At the r2SCAN level, SnSi5 in P3m1 (+2.4% biaxial strain in the (0001) plane, other dimensions held) shows a calculated min. direct gap of 0.504 eV. According to PBE, rhombohedral Cd7SeTe6 in R-3m has a volume of 28 Å^3/atom. According to PBE, tetragonal Sr2HfSnO6 in I4/m has a crystallographic density D_x of 6.831 g/cm3, a mean distance to the closest neighbouring atom of 2.188 angstrom, a unit cell dimension a of 5.769 angstrom, a unit-cell edge length c of 8.304 angstrom and an average of the 6 shortest interatomic distances from the Sn site of 2.083 angstrom. According to PBE+D3(BJ), orthorhombic ZnGeN2 in Pna21 has a calculated E_gap of 2.0 eV. As measured, it has a band gap of 3.2 eV. At the rev-vdW-DF2 level, rhombohedral ScGaSe2Te in R3m shows a volume of 25 Å^3/atom. At the PBE+D3(BJ) level, hexagonal MoSbBr in P-6m2 (pressurized to 3 GPa) shows a volume of 21 Å^3/atom. At the rSCAN level, orthorhombic ordered ZnGa1.75Al0.25 in Amm2 shows a D(E) averaged from about 0.4 eV below to about 0.4 eV above E_F of 0.300 states/eV per atom. According to PET-OMat-S (machine-learned potential), Cu4NH in P-43m (+1.2% biaxial strain in the (001) plane) has a volume of 11 Å^3/atom. At the MACE-MPA-0 (machine-learned potential) level, tetragonal Ni3Ru4 in I4/mmm shows a volume of 13 Å^3/atom. According to PBE, RuFe3N in C2 has a ΔH_f of 0.2 eV atom⁻¹. According to HSE06, a 2D slab of ZrSe2 has a CBM depth below vacuum of 4.9 eV. At the LDA level, a sheet of CuO (on the lattice of SnO) shows a calculated E_gap of 0.0 eV. According to PET-OMat-S (machine-learned potential), tetragonal WSeO6 in P4/mmm has a bulk modulus of 146 GPa. According to r2SCAN, forsterite (Mg2SiO4) ([100] axis strained uniaxially by -0.8%) has a distance from silicon to the furthest atom in its first coordination sphere of 1.657 angstrom and a mean transverse strain ε_trans of 0.166 %. At the PBEsol level, GeSi3O8 in C2 (-0.75% biaxial strain in the (001) plane) shows a unit cell dimension a of 7.054 angstrom, a cell length b of 7.050 angstrom, a unit-cell edge length c of 7.003 angstrom, a crystallographic density D_x of 2.717 g/cm3, a mean distance to the closest neighbouring atom of 1.634 angstrom and a shortest O–neighbor distance in the first coordination shell of 1.619 angstrom. At the PBEsol level, tetragonal perovskite PbTiO3 (+2.4% strain along [110], no Poisson relaxation) shows a wavenumber of the lowest-lying optical phonon at the Brillouin zone centre (negative if imaginary) of 78.59 cm⁻¹, an average high-frequency dielectric constant of 7.106 and a zero-frequency electronic refractive index (directional average) of 2.666. As measured, unstrained PbTiO3 (P4mm) has an electronic permittivity of 7 (300 K). As measured, unstrained PbTiO3 (tetragonal, P4mm) has a refractive index of 2.75 (at 589 nm). According to PW91, GeSi2N4 in R3m (at 10 GPa) has a calculated E_gap of 2.9 eV. At the PBE level, cubic ZnSe (remark: without LO-TO splitting) shows an ω_max(Γ) of 194 cm⁻¹. Experimentally, it has a highest zone-centre phonon of 205 cm⁻¹ (zinc blende, powder, 300 K, Raman scattering). At the r2SCAN level, ZrWSi in P-62m shows a ΔH_f of -0.6 eV atom⁻¹. At the r2SCAN level, wurtzite GaAs in P6_3mc shows a volume of 23 Å^3/atom. In the lab, GaAs (F-43m) shows a volume of 22.59 Å³/atom (diffraction). According to HSE06@PBE, SnS2 in Fd-3m (+0.5% biaxial strain in the (001) plane) has a calculated min. direct gap of 2.063 eV. Experiment gives unstrained SnS2 (CdI2 type (C6), P-3m1) a smallest direct gap of 2.88 eV (direct transition, optical absorption). At the PBE level, tetragonal ordered Sc0.5In0.5N in P4/mmm shows a modulus of rigidity (Hill average) of 111.5 GPa, an E_Hill of 276.6 GPa, a c11 of 354.6 GPa, a c12 of 66.89 GPa and a c13 of 120.2 GPa. According to PBE, trigonal Al3P2As in P3m1 has a calculated E_gap of 1.4 eV. According to MACE-MPA-0 (machine-learned potential), rhombohedral ordered HgS0.5Te0.5 in R3m (in the Cd2STe lattice) has a modulus of rigidity (Hill average) of 11.76 GPa, an E_Hill of 32.35 GPa, a c11 of 63.32 GPa, a c12 of 33.96 GPa, a c13 of 31.57 GPa and a c33 of 68.30 GPa. According to PBEsol, monoclinic ordered Ta1.5Nb0.5O5 in Pm (+1% biaxial strain parallel to (001)) has an E_strain of 2.338 meV per atom and an average of the two in-plane principal stresses (tension taken as positive) of 3.014 GPa. At the optB88-vdW level, rhombohedral GaBAsSb in R3m shows a volume of 21 Å^3/atom. At the PBE+D3(BJ) level, monoclinic ordered MoS0.75Se1.25 in Pm ([100] axis strained uniaxially by +0.5%) shows a distance from sulfur to the furthest atom in its first coordination sphere of 2.407 angstrom and a mean transverse strain ε_trans of -0.093 %. At the HSEsol level, a 2D slab of GeS (under an in-plane biaxial strain of +0.5%) shows a calculated min. direct gap of 2.657 eV. At the LDA level, antifluorite Ca2Ge shows a volume of 30 Å^3/atom. Measurements on Ca2Ge (P63mc) find a volume of 31.39 Å³/atom (diffraction). According to LDA, B2 CsBr (remark: doubtful) has a harmonic average of the effective mass of holes over crystal directions of 1.238 m_0. According to PBE, a 2D slab of PbI2 has a unit cell dimension a of 4.666 angstrom, a mean distance to the closest neighbouring atom of 3.275 angstrom and a separation of the outermost nuclei along the surface normal of 3.724 angstrom. At the PBE+D3(BJ) level, monoclinic InTaAs2Cl2 in Pm (-1.6% biaxial strain parallel to (001)) shows an E_strain of 2.635 meV per atom and an average of the two in-plane principal stresses (tension taken as positive) of -0.981 GPa.